Crystal	Space group	Case	Method	Volume [A^3/atom]	experiment
zinc-blende AlAs	F-43m	at 1.5 GPa	PET-OMat-S (machine-learned potential)	23.1	AlAs (F-43m) at ambient pressure: volume = 22.67 Å³/atom (diffraction)